AM05 gives MoPdCoNiGe2 (P4mm) (superlattice with 1/1 periodicity) (remark: doubtful: the average over energy may be far from the value at the Fermi level itself, and can even change the other way) a density of states within about 0.4 eV of the Fermi level of 0.894 states/eV per atom.
LDA gives NbIn (R-3m) a density of states within about 0.4 eV of the Fermi level of 0.752 states/eV per atom.
PBEsol+SOC gives CoNiSi$_2$ (P2$_1$/m, monoclinic) (2/2 superlattice) a density of states within about 0.4 eV of the Fermi level of 0.414 states/eV per atom, a largest spin moment on one atom of 0.308 μB and a largest orbital moment on one atom, in size of 0.004 μB.
mBEEF gives SrRhNiBiSb (Pma2) (2 + 2 superlattice) a density of states within about 0.4 eV of the Fermi level of 0.590 states/eV per atom.
HSEsol gives Hf$_4$ZnSn (P4/nmm, tetragonal) (2/2 superlattice) a density of states within about 0.4 eV of the Fermi level of 0.472 states/eV per atom.
PBEsol gives VPdPt (Pmmn) (2 + 2 superlattice) a density of states within about 0.4 eV of the Fermi level of 0.764 states/eV per atom, a shear modulus (Hill average) of 111.6 GPa, a Young's modulus (Hill average) of 291.4 GPa, a Poisson's ratio (Hill average) of 0.305, a longitudinal speed of sound in a polycrystal of 5.349 km/s and a transverse speed of sound in a polycrystal of 2.832 km/s.
r2SCAN-L predicts that Co$_2$PtAl$_3$ (P4/mmm, tetragonal) has a density of states within about 0.4 eV of the Fermi level of 0.397 states/eV per atom.
MGGAC predicts that HfVSe$_4$ (P-3m1, trigonal) (1/1 superlattice) has a density of states within about 0.4 eV of the Fermi level of 0.344 states/eV per atom, a spin polarisation near the Fermi level of 71.78 % and a largest spin moment on one atom of 1.510 μB.
LDA gives Hg$_4$SrBiAs (R3m, rhombohedral) (1/1 superlattice) a density of states within about 0.4 eV of the Fermi level of 0.361 states/eV per atom.
Experiment gives HfZrB4 (alloy, P6/mmm) a Young's modulus of 528.2 GPa (98% dense, micro-indentation). LDA predicts that HfZrB$_4$ (P6/mmm, hexagonal) (1/1 superlattice) has a density of states within about 0.4 eV of the Fermi level of 0.102 states/eV per atom, a shear modulus (Hill average) of 261.6 GPa, a Young's modulus (Hill average) of 594.2 GPa, an elastic constant C11 of 631.4 GPa, an elastic constant C12 of 65.11 GPa and an elastic constant C13 of 139.3 GPa.
BEEF-vdW predicts that Zr$_3$Ti$_3$Sn$_2$ (P-6m2, hexagonal) (1/1 superlattice) has a density of states within about 0.4 eV of the Fermi level of 1.201 states/eV per atom.
r²SCAN predicts that TaMoMnGe (F-43m, cubic) has a density of states within about 0.4 eV of the Fermi level of 0.536 states/eV per atom, a spin polarisation near the Fermi level of -86.62 % and a largest spin moment on one atom of 1.994 μB.
PBEsol predicts that Nb$_2$AgRuIr$_2$Cu$_2$ (Pmmm, orthorhombic) (1/1 superlattice) has a density of states within about 0.4 eV of the Fermi level of 0.625 states/eV per atom.
OFR2 gives MoW (P4/nmm, tetragonal) (2/2 superlattice) a density of states within about 0.4 eV of the Fermi level of 0.568 states/eV per atom.
r²SCAN gives Ag$_2$Pt (P-3m1, trigonal) a density of states within about 0.4 eV of the Fermi level of 0.346 states/eV per atom.
PBEsol gives Au (Im-3m, cubic) a density of states within about 0.4 eV of the Fermi level of 0.281 states/eV per atom.
r²SCAN gives TaMoRh$_2$ (P4/mmm, tetragonal) (2/2 superlattice) a density of states within about 0.4 eV of the Fermi level of 0.670 states/eV per atom.
PBEsol predicts that MnFeB (P4/mbm, tetragonal) (1/1 superlattice) has a density of states within about 0.4 eV of the Fermi level of 1.011 states/eV per atom, a spin polarisation near the Fermi level of 9.52 % and a largest spin moment on one atom of 1.160 μB.
r2SCAN+SOC gives Sc$_3$CuPt (P2/m, monoclinic) (1/1 superlattice) a density of states within about 0.4 eV of the Fermi level of 0.735 states/eV per atom.
BLYP predicts that Ti$_4$CrWAl$_2$Ga$_2$ (P2/m, monoclinic) (2/2 superlattice) has a density of states within about 0.4 eV of the Fermi level of 0.710 states/eV per atom, a spin polarisation near the Fermi level of -15.32 % and a largest spin moment on one atom of 2.664 μB.
r²SCAN predicts that BaCo$_3$Pb$_2$ (P6/mmm, hexagonal) has a density of states within about 0.4 eV of the Fermi level of 0.870 states/eV per atom.
WC predicts that Co2GaGe (Fm-3m) has a density of states within about 0.4 eV of the Fermi level of 0.526 states/eV per atom, a spin polarisation near the Fermi level of 12.76 % and a largest spin moment on one atom of 0.620 μB.
LDA predicts that WPd$_4$ (I4/m, tetragonal) has a density of states within about 0.4 eV of the Fermi level of 0.712 states/eV per atom.
rev-vdW-DF2 predicts that La$_2$Cu$_2$Zn$_4$SiGe (Pmm2, orthorhombic) (1/1 superlattice) has a density of states within about 0.4 eV of the Fermi level of 0.384 states/eV per atom.
HSE06 predicts that BaSrCu6Si2 (P21/m) (2 + 2 superlattice) has a density of states within about 0.4 eV of the Fermi level of 0.381 states/eV per atom.
mBEEF gives MoWAl$_{10}$ (P312, trigonal) (1/1 superlattice) a density of states within about 0.4 eV of the Fermi level of 0.179 states/eV per atom.
PBEsol+SOC predicts that Ag2CuNi (Cmmm) (1 + 1 superlattice) has a density of states within about 0.4 eV of the Fermi level of 0.680 states/eV per atom.
SCAN predicts that Sb$_3$Te$_2$ (R-3m, rhombohedral) has a density of states within about 0.4 eV of the Fermi level of 0.503 states/eV per atom.
PBEsol gives CrFeIr$_6$ (Pmma, orthorhombic) (2/2 superlattice) (remark: not the ground state) a density of states within about 0.4 eV of the Fermi level of 0.987 states/eV per atom, a spin polarisation near the Fermi level of 10.53 %, a largest spin moment on one atom of 2.579 μB and an orbital moment of the most magnetic element of 0.115 μB.
HSE06 gives Y$_4$AgAuMg$_2$ (P4/mmm, tetragonal) (1/1 superlattice) a density of states within about 0.4 eV of the Fermi level of 0.610 states/eV per atom.
PBEsol gives Ba$_3$Ca$_3$S$_5$ (C2/m, monoclinic) (2/2 superlattice) a density of states within about 0.4 eV of the Fermi level of 0.391 states/eV per atom.
r²SCAN gives Mn$_2$PtNi$_3$ (P4/mmm, tetragonal) a density of states within about 0.4 eV of the Fermi level of 0.805 states/eV per atom, a spin polarisation near the Fermi level of -46.22 % and a largest spin moment on one atom of 3.642 μB.